Calculated properties

Calculations on HfSnS2Te2 (space group P3m1) (+1% uniaxial strain along [11-20]) with SCAN yield an electronic DOS in a window of about ±0.2 eV centered on the Fermi energy of 0.201 states/eV per atom.

Calculations on CaIrSn (space group P4/nmm, No. 129) (pressurized to 1.5 GPa) with hybrid DFT (HSE06) yield a volume of 23 Å3/atom.

With PET-OMat-S (machine-learned potential), we obtain for InGa$_{3}$As$_{3}$P (space group Pm, No. 6) a volume of 24 Å3/atom.

With hybrid DFT (HSE06), we obtain for TiZn (space group P4/mmm, No. 123) an electronic DOS in a window of about ±0.2 eV centered on the Fermi energy of 0.728 states/eV per atom and a mean carrier speed at the Fermi energy of 3.473 10⁵ m/s.

With AM05, we obtain for ordered Ta$_{0.5}$Nb$_{0.5}$Pd (space group P4/mmm, No. 123) an electronic DOS in a window of about ±0.2 eV centered on the Fermi energy of 0.756 states/eV per atom.

With PET-OMAD-S (machine-learned potential), we obtain for MgCd3Te4 (space group I-42m) an elastic constant C$_{44}$ of 17.11 GPa, a Poisson's ratio from the Hill-averaged bulk and shear moduli of 0.358, a longitudinal sound speed in the polycrystalline material of 3.196 km/s, a polycrystalline shear wave velocity of 1.502 km/s and an elastic Debye temperature θ$_{D}$ of 155.4 K.

With HSE06+D3(BJ), we obtain for IrTeCl (space group P3m1) a calculated direct band gap of 2.471 eV.

With DFT (PBEsol), we obtain for BaSrSbCl (space group R3m) (remark: doubtful) an average high-frequency dielectric constant of 7.239 and a n$_{avg}$ (long-wavelength limit, mean over directions) of 2.691.

Calculations on CdSnSSe (space group P$\bar{6}$m2, No. 187) (in the unit cell of CdPbSSe) with hybrid DFT (HSE06) yield a lowest zone-centre optic mode frequency (negative when imaginary) of -43.45 cm^-1.

Calculations on Cs$_{4}$BeSb$_{2}$ (space group R$\bar{3}$m, No. 166) with DFT (LDA) yield a formation energy per atom of -0.4 eV/atom.

With PET-MAD-S 1.6 (machine-learned potential), we obtain for Ca$_{4}$Cu$_{3}$AuGa$_{2}$ (space group Cm, No. 8) a volume of 21 Å3/atom.

With DFT (r2SCAN), we obtain for RbSbO2 (space group C2/c) a lowest zone-centre optic mode frequency (negative when imaginary) of 58.96 cm^-1, an average lattice thermal conductivity at 300 K of 1.869 W m-1 K-1 and an isotopically pure lattice thermal conductivity κ$_{pure}$ at 300 K, averaged over x, y and z of 1.874 W m-1 K-1.

With hybrid DFT (HSE06), we obtain for KLi$_{2}$P (space group R3m, No. 160) an effective mass of electrons of 0.27 mₑ.

Calculations on Mg$_{2}$LaCu (space group F$\bar{4}$3m, No. 216) with hybrid DFT (HSE06) yield a calculated energy band gap of 0.0 eV.

Calculations on CsZnAs (space group C2/m) with DFT (r2SCAN) (remark: without LO-TO splitting) yield a highest Γ-point phonon frequency of 266 cm^-1.

With DFT (LDA), we obtain for SrAl$_{2}$SnO$_{6}$ (space group R$\bar{3}$, No. 148) a volume of 13 Å3/atom.

Calculations on Mo$_{2}$CoB$_{2}$ (space group Immm, No. 71) (-0.5% equibiaxial strain in (001)) with DFT (PBEsol) yield a lowest zone-centre optic mode frequency (negative when imaginary) of 227.2 cm^-1.

With r²SCAN+D3(BJ), we obtain for Rb$_{2}$NaRhI$_{4}$Br$_{2}$ (space group C2/m, No. 12) a highest Gamma-point phonon wavenumber of the calculated cell of 242.0 cm^-1 and a mixing enthalpy with respect to P$\bar{3}$m1 Rb$_{2}$NaRhBr$_{6}$ and P$\bar{3}$m1 Rb$_{2}$NaRhI$_{6}$ of -3.121 meV/atom.

Calculations on tantalum tetrafluoride (TaF$_{4}$) (space group I4/mmm, No. 139) (-2% equibiaxial strain in (001)) with HSE06+D3(BJ) yield a calculated energy band gap of 0.0 eV.

Calculations on AgMnAlTe$_{3}$ (space group Cm, No. 8) with hybrid DFT (HSE06) (remark: not the ground state) yield a calculated energy band gap of 1.4 eV.

With AM05, we obtain for ZrNbVW (space group F$\bar{4}$3m, No. 216) an electronic DOS in a window of about ±0.2 eV centered on the Fermi energy of 1.490 states/eV per atom and a mean carrier speed at the Fermi energy of 4.278 10⁵ m/s.

Experiment gives Al0.2Ga0.8N (alloy, P63mc) an electronic permittivity of 4.77 (film, in the basal plane, infrared reflectance fit). Calculations on ordered Al$_{0.2}$Ga$_{0.8}$N (space group I4/m, No. 87) with DFT (r2SCAN) yield a lowest zone-centre optic mode frequency (negative when imaginary) of 176.7 cm^-1, an average high-frequency dielectric constant of 6.694, a n$_{avg}$ (long-wavelength limit, mean over directions) of 2.587 and a birefringence (n$_{e}$ − n$_{o}$) of 0.013.

In the lab, unstrained CaWO4 (I41/a) shows a volume of 13.02 Å³/atom (298 K, diffraction). With hybrid DFT (HSE06), we obtain for calcium tungstate (CaWO$_{4}$) (space group I4$_{1}$/a, No. 88) (uniaxial strain ε = -1.5% along [001]) a volume of 13 Å3/atom.

With DFT (LDA), we obtain for Tl$_{2}$BiAsTe$_{4}$ (space group P2/m, No. 10) a formation energy per atom of -0.2 eV/atom.